Computed values

Within r2SCAN+rVV10, monoclinic Hf1 Mo1 O4 (P21/c, monoclinic) is found to have a bulk modulus of 255 GPa.
Measurements on Nb2 O6 Sr1 (P21/c) find a band gap of 4.18 eV (powder, UV-vis diffuse reflectance absorption edge). cubic Nb2 O6 Sr1 (Pm-3, cubic) was studied in HSE06 hybrid DFT, where its theoretical electronic band gap equals 2.86 eV.
rhombohedral Sm1 Te2 Tl1 (R-3m, rhombohedral) was studied in r2SCAN+rVV10, where its bulk modulus equals 35 GPa.
The (0001) facet of trigonal Al2 Ce1 Ge2 (P-3m1, trigonal) was studied in r2SCAN+rVV10, where its surface energy σ equals 1.00 J/m2.